Simulation summary

| Compound | Symmetry | Case | Method | Calculated band gap [eV] | experiment |
|---|---|---|---|---|---|
| BiSbTe$_3$ | - | 2D slab | PBE | 0.75 | - |
| BN | Fmm2 | sheet, 2 layers | r2SCAN+rVV10 | 4.66 | BN (hexagonal, trilayer, P63/mmc): band gap 6.2 eV (few layers, doped, 3 layers, 4.7 K, scanning tunnelling spectroscopy) |
| VNa$_3$O$_4$ | I$\bar{4}$2m | - | PBEsol | 3.91 | - |
| rutile (TiO$_2$) | - | (110) surface, 12.9 Å thick film | PBE | 2.13 | bulk TiO2 (rutile, P42/mnm): band gap 3.0 eV |
| SnPbSSe (11$\bar{2}$0) | R3m | 8.4 Å thick film | HSE06 | 1.43 | - |
| ZrWC2 | P-6m2 | (11-20) surface, 7.7 Å film | r2SCAN+SOC | 0.00 | - |
| Ta2WPtSi4 | Pm | - | PBE | 0.00 | - |
| Sr2HfZrO6 | I4/m | (100) surface, 11.5 Å film | HSE06 | 5.32 | - |
| ordered AgI$_{0.5}$Br$_{0.5}$ | P4/mmm | - | GFN1-xTB (tight binding) | 1.44 | - |
| 4H-Ge (0001) | P6$_3$/mmc | 13.4 Å film with H-terminated surfaces | HSEsol | 0.91 | - |
| 3R-MoS$_2$ | R3m | 2D slab, 2-layer-thick film | r2SCAN+rVV10 | 1.29 | - |
| TiO (10$\bar{1}$1) | P$\bar{6}$2m | 7.1 Å thick film | PBEsol | 0.00 | - |
| SnGeBi$_4$S$_8$ | C2/m | 2D slab, 1 monolayer | HSE06 | 1.19 | - |
| HgCd$_2$SeTe$_2$ | Imm2 | - | r2SCAN | 0.36 | - |
| ordered Mg$_{0.5}$Zn$_{0.5}$Cl$_2$ | C2/m | - | HSE06@PBE | 5.86 | - |
| Ga2Al3As5 | Cm | (11-20) surface, 4.0 Å film | r2SCAN | 2.13 | - |